| formula | space group | system | theory | remark | result | measured |
|---|---|---|---|---|---|---|
| AlIrMgRh | #216 | - | SOGGA | - | volume 14 Å³ per atom | - |
| Co₄FeRe₃ | #139 | - | MACE-MPA-0 (machine-learned potential) | - | bulk modulus 266 GPa | - |
| Hg₂Pb₃S₃Te₂ | #119 | - | HSE06 | - | density 6.389 g/cm³; mean distance to the nearest neighbour 2.786 Å; lattice constant a 4.583 Å; lattice constant c 34.01 Å; mean distance from the Pb site to its 4 nearest neighbours 2.945 Å | - |
| scandium aluminate perovskite | #62 | - | MACE-MPA-0 (machine-learned potential) | - | formation energy -3.4 eV per atom | - |
| C₆H₆BrN | #11 | external pressure of 1.5 GPa | HSE06+D3(BJ) | - | calculated band gap 4.7 eV | - |
| Ag₅AsSc | #123 | - | r2SCAN+SOC | - | density of states within about 0.2 eV of the Fermi level 0.501 states/eV per atom | - |
| CuInNiZr | #216 | - | r2SCAN | - | formation energy -0.4 eV per atom | - |
| CoFeNiPd | #10 | - | optB88-vdW | doubtful: it includes the strain energy of another functional's geometry | formation energy 0.0 eV per atom | - |
| HfZrNi2Si4 | P4mm | at 2 GPa | HSE06 | - | calculated band gap 0.0 eV | - |
| Pb2CaB6O12 | R-3 | - | r2SCAN | - | formation energy -2.5 eV per atom | - |
| Ba₃O₉Te₂ | #166 | - | PBEsol | - | lowest optical phonon at the zone centre (negative if imaginary) -119.0 cm⁻¹ | - |
| Li2GeSe3 | Cc | - | PET-OMAD-S (machine-learned potential) | - | volume 23 Å³ per atom | - |
| O₆RuSr₃ | #12 | uniaxial strain ε = -0.5% along [100] | WC | - | density of states within about 0.2 eV of the Fermi level 0.485 states/eV per atom; spin polarisation near the Fermi level 93.73 %; largest spin moment on one atom 1.219 μB | - |
| Ba₃Ge₄ | #71 | external pressure of 1.5 GPa | PBEsol | - | volume 29 Å³ per atom | Ba3Ge4 (Cmmm) at ambient pressure: volume = 31.12 Å³/atom (diffraction) |
| C₁₂H₁₀Cl₂HgN₂O₄ | #2 | external pressure of 2 GPa | HSE06+D3 | - | lattice constant a 3.687 Å; lattice constant b 6.201 Å; lattice constant c 14.24 Å; density 2.722 g/cm³; mean distance to the nearest neighbour 1.263 Å; shortest distance from N to its first shell of neighbours 1.323 Å | C12H10Cl2HgN2O4 (P-1): a = 3.83, b = 6.563, c = 14.583 Å (single crystal, 298 K, single-crystal X-ray diffraction, on the paper's own axes) |
| BaO₉Sc₄Sr₂ | #166 | - | AM05 | - | hole mass (harmonic mean over directions) 1.270 m_e | - |
| Au₂Pd₆V | #12 | - | PBEsol+DMFT | - | largest lasting moment of a d shell in the paramagnet 1.415 μB; largest instantaneous moment of a d shell 2.288 μB; mass enhancement of the quasiparticles 1.789 | - |
| Br₂CoCrS₂ | - | ultrathin sheet | HSE06 | - | calculated band gap 1.4 eV | - |
| SrGa2PtO6 | R-3 | - | PBEsol | - | formation energy -1.8 eV per atom | - |
| WC-type vanadium carbide | - | - | PBEsol+DMFT | - | largest lasting moment of a d shell in the paramagnet 0.282 μB; largest instantaneous moment of a d shell 1.749 μB; mass enhancement of the quasiparticles 1.272 | - |
| C₃Ge₁₃ | #160 | - | PET-MAD-S 1.6 (machine-learned potential) | - | elastic constant C44 42.87 GPa; Poisson's ratio (Hill average) 0.256; Vickers hardness (empirical estimate) 7.648 GPa; longitudinal speed of sound in a polycrystal 5.296 km/s; transverse speed of sound in a polycrystal 3.034 km/s; elastic Debye temperature 379.5 K | - |
| P₂Sc₃Sn | #194 | - | SevenNet-l3i5 (machine-learned potential) | without LO-TO splitting | highest zone-center phonon 311 cm⁻¹ | - |
| HfLu₃N₄Sc | #8 | - | r2SCAN | - | density of states within about 0.2 eV of the Fermi level 0.309 states/eV per atom | - |
| LiNbIrTl | F-43m | - | vdW-DF-C09 | - | volume 16 Å³ per atom | - |
| CdPb₄S₅ | #71 | - | HSE06 | - | volume 25 Å³ per atom | - |
| ordered Ba₀.₂₅Ca₀.₇₅S | #65 | - | BEEF-vdW | doubtful | electron effective mass 0.48 electron masses | - |
| SiF₄ (silicon tetrafluoride) | #15 | ε_biax = -1% in the (001) plane | HSE06+D3 | - | longest distance from F to its first shell of neighbours 1.564 Å; strain normal to the (001) plane 0.579 % | - |
| ordered CdSe₀.₁₂₅Te₀.₈₇₅ | #25 | fixed Hg₈SeTe₇ cell | r2SCAN | - | shear modulus (Hill average) 14.32 GPa; Young's modulus (Hill average) 38.33 GPa; Poisson's ratio (Hill average) 0.338; longitudinal speed of sound in a polycrystal 3.239 km/s; transverse speed of sound in a polycrystal 1.601 km/s | - |
| C₁₈H₁₈Br₂N₂O₂ | #2 | external pressure of 1 GPa | sX-LDA | - | calculated smallest direct gap 3.951 eV; hole mass (harmonic mean over directions) 2.858 m_e | - |
| IrTa | #129 | - | rSCAN | doubtful: it includes the strain energy of another functional's geometry | formation energy -0.4 eV per atom | - |
| BaPb₂Se₄Sr | #10 | - | PET-MAD-S 1.6 (machine-learned potential) | - | formation energy -1.5 eV per atom | - |
| Mo₇Ni | #229 | - | LDA | - | density of states within about 0.2 eV of the Fermi level 0.895 states/eV per atom | - |